Calculated properties

Compound	Symmetry	System	measured	Theory	Remark	Calculated bandgap energy [eV]
orthorhombic RuGa2	Fddd, #70	-	optical gap 0.85 eV (298 K)	BEEF-vdW	-	0.06
monoclinic K2Mo3O10	C2/c, #15	-	-	r²SCAN0	-	6.08
orthorhombic Rb(H2SeO3)(HSeO3)	P212121, #19	on the r2SCAN structure	optical gap 4.84 eV (single crystal, 293 K, optical absorption edge)	G0W0@HSE06	-	7.52
β-SrCN2	-	-	-	revPBE+D3	-	3.54
AgBiP2S6	P-1	on the r2SCAN+rVV10 structure	band gap 1.7 eV (powder, 295 K, diffuse reflectance)	B3LYP	it relaxed far from the starting structure	2.33
monoclinic CuF2	-	-	-	r²SCAN+rVV10	-	1.32
fluorite ThO2	-	on the r2SCAN structure	band gap 5.4 eV (fluorite (cubic), single crystal, spectroscopic ellipsometry)	HSE06 with spin-orbit coupling	-	6.10
orthorhombic LaInO3	Pnma	on the r2SCAN structure	-	G0W0@HSE06	-	5.13
K2Au2SnS4	P-1	-	band gap 2.75 eV (triclinic)	HSEsol	-	2.73
Sr2YNbO6	P21/c	-	band gap 3.9 eV (powder, diffuse reflectance)	r²SCAN+D3	-	3.86
orthorhombic Eu3Sb4S9	Pnma, #62	on the r2SCAN structure	-	HISS	-	1.00
scheelite-type PbWO4	I41/a	-	band gap 4.7 eV (thermoluminescence and photocurrent)	r²SCANh	-	4.39
Heusler Ru2HfSn	Fm-3m, #225	-	-	vdW-DF3-opt2	-	0.00
monoclinic Tl2Hg3Te4	C2/c, #15	on the r2SCAN+rVV10 structure	optical gap 0.9 eV (at an unstated temperature)	G0W0@HSE06	-	1.52
alpha-SnO	-	-	band gap 0.7 eV	r²SCAN0	-	1.41
FeI2	P-3m1	on the r2SCAN+U+rVV10 structure	-	G0W0@HSE06 with spin-orbit coupling	-	3.01